Q: What does DFT-LDA give for Mo₃VS₈ (Pmm2)?
A: The cell volume per atom is 16.6 Å³ per atom.

Q: What does PET-MAD-S 1.6 (machine-learned potential) give for Sc₄In₃N₇ (I4/mmm) (ε_biax = -1% in the (001) plane)?
A: The cell volume per atom is 11.7 Å³ per atom.

Task: estimate the rev-vdW-DF2 result for HfNbS3Te (P3m1).
Answer: cell volume per atom 22.1 Å³ per atom

Q: What does PET-OMat-S (machine-learned potential) give for U₂Rh₂Sn (P4/mbm) (ε_biax = +3% in the (001) plane)?
A: The cell volume per atom is 21.1 Å³ per atom.

Q: What does r2SCAN meta-GGA give for Fe₃Co₃Ni (Fmm2)?
A: The cell volume per atom is 11.3 Å³ per atom.

Q: What does r2SCAN meta-GGA give for Sc2ZrTiCo4 (P4/mmm) (+3.6% biaxial strain in the (100) plane) (remark: doubtful)?
A: The cell volume per atom is 15.9 Å³ per atom.

Q: What does HSE03 give for ZrTiV₃Ir (R3m)?
A: The cell volume per atom is 15.5 Å³ per atom.

Task: estimate the r2SCAN meta-GGA result for TiCo₆Si₅ (Cmmm) (at 1.5 GPa) (remark: doubtful).
Answer: cell volume per atom 10.8 Å³ per atom

Q: What does r2SCAN+rVV10 give for Ti2PtS6 (C2/m) (at 6 GPa)?
A: The cell volume per atom is 17.7 Å³ per atom.

Q: What does DFT (PBEsol) give for Ag₃AuCd₂O₈ (P-1)?
A: The cell volume per atom is 12.3 Å³ per atom.

Q: What does DFT-LDA give for MnCoSn₂ (P6/mmm) (parallel spin configuration)?
A: The cell volume per atom is 16.6 Å³ per atom.

Q: What does PET-OMat-S (machine-learned potential) give for HfZrSn₂O₈ (P422)?
A: The cell volume per atom is 11.5 Å³ per atom.

Task: estimate the DFT (PBEsol) result for CuSnBiSb (Pm).
Answer: cell volume per atom 30.2 Å³ per atom

Task: estimate the r2SCAN meta-GGA result for trimanganese silicide (Pm-3n) (remark: doubtful).
Answer: cell volume per atom 11.3 Å³ per atom
Experiment gives Mn3Si (Fm-3m) a volume of 11.67 Å³/atom (diffraction).

Task: estimate the r2SCAN meta-GGA result for Zn₅CdS₂Se₄ (P1).
Answer: cell volume per atom 22.6 Å³ per atom

Q: What does r2SCAN meta-GGA give for ZrIrNiSn (R3m) (ε_[11-20] = -2.4%, uniaxial)?
A: The cell volume per atom is 16.7 Å³ per atom.

Task: estimate the rev-vdW-DF2 result for Ga₅H₉ (I4mm) (at 0.5 GPa).
Answer: cell volume per atom 15.3 Å³ per atom

Q: What does DFT (PBEsol) give for CuHgScTe3 (Cm)?
A: The cell volume per atom is 30.9 Å³ per atom.

Q: What does DFT (PBEsol) give for SrMg₂Te₃ (P-3m1)?
A: The cell volume per atom is 29.0 Å³ per atom.

Q: What does r2SCAN meta-GGA give for HfTi₃Se₈ (C2/m) (at 2 GPa)?
A: The cell volume per atom is 22.0 Å³ per atom.

Q: What does rev-vdW-DF2 give for Sc₂SeTe₂ (R3m) (ε_biax = -2.4% in the (0001) plane)?
A: The cell volume per atom is 26.5 Å³ per atom.

Task: estimate the DFT (PBEsol) result for H4Pb2CuO4I2 (P4mm).
Answer: cell volume per atom 16.9 Å³ per atom

Task: estimate the MACE-MPA-0 (machine-learned potential) result for Au₄Zn₄Ge (I4/mmm).
Answer: cell volume per atom 16.7 Å³ per atom

Task: estimate the r2SCAN meta-GGA result for TiCrN (P4/nmm).
Answer: cell volume per atom 10.3 Å³ per atom